Computed values

Calculations on PtSeTe(010) (P2_1/m, #11) (film thickness 3.9 Å) with PBEsol yield a DOS near EF (about ±0.2 eV) of 0.659 states/eV per atom.
Calculations on the (001) facet of indium bromide (InBr2) (Pnna, #52) (film thickness 5.2 Å) with MS1 yield a calculated band-gap energy of 3.35 eV.
Calculations on zinc antimonide (ZnSb2) (P2_1/c, #14) with r²SCAN+SOC (remark: doubtful: it includes the strain energy of another functional's geometry) yield an E_f of -0.09 eV atom⁻¹.
With HSE06, we obtain for Sc2Pd3Sn2 (R3m) a calculated band-gap energy of 0.00 eV.
With HSE06, we obtain for Ag substituting for Fe (Ag(Fe)) in L12 Fe3Pt (site fraction 1/24) (remark: doubtful: the cells may differ in a second way, such as a distortion that only some of them made, so their differences needn't come from the stated change) a DOS near EF (about ±0.4 eV) of 0.353 states/eV per atom, a spin polarization near the Fermi level of -48.59 %, a total magnetic moment per cell of 74.96 μ_B and a maximum atom-resolved spin moment of 3.442 μ_B.
Calculations on a neutral H interstitial in BaIrPdO6 (P312) (27-atom cell) with r²SCAN+rVV10 yield a total magnetic moment per cell of 8 μ_B and a maximum atom-resolved spin moment of 1.202 μ_B.
With HSE06, we obtain for PtAgCu2Al6 (Cm) a calculated band-gap energy of 0.00 eV.
Calculations on face-centered cubic Pt with PBEsol yield a volume of 15.0 Å³/atom. In experiments on it, the volume is 15.09 Å³/atom (diffraction).
Calculations on indium silicide (In4Si) (P-1, #2) with HISS yield a calculated band-gap energy of 0.00 eV.
With SevenNet-l3i5 (machine-learned potential), we obtain for a neutral Sn vacancy defect (Vac(Sn)) (next to 6 Te) in Ge3SSn3Te5 (P1, #1) (relative to the pure elements, supercell of 24 atoms) (remark: doubtful) a formation energy E_f of 0.71 eV.
With r²SCAN, we obtain for the (101) facet of Hf-Ru-Sn compound Hf4Ru5Sn (P4/mmm, #123) (film thickness 9.5 Å) a mean distance to the closest neighbouring atom of 2.640 Å, a z_max − z_min of the slab's atomic positions of 8.584 Å and a minimum interatomic distance of 2.533 Å.
Calculations on rocksalt LaTe (Fm-3m, #225) with rev-vdW-DF2 yield a Poisson's ratio (Voigt–Reuss–Hill average) of 0.350, a longitudinal wave speed cL in a polycrystal of 3.627 km/s, a transverse acoustic velocity vT in polycrystalline form of 1.740 km/s and a Debye temperature from elastic wave velocities of 179.6 K. Experiment gives LaTe (Fm-3m) a Debye temperature of 175 K (calorimetric, low-temperature specific heat).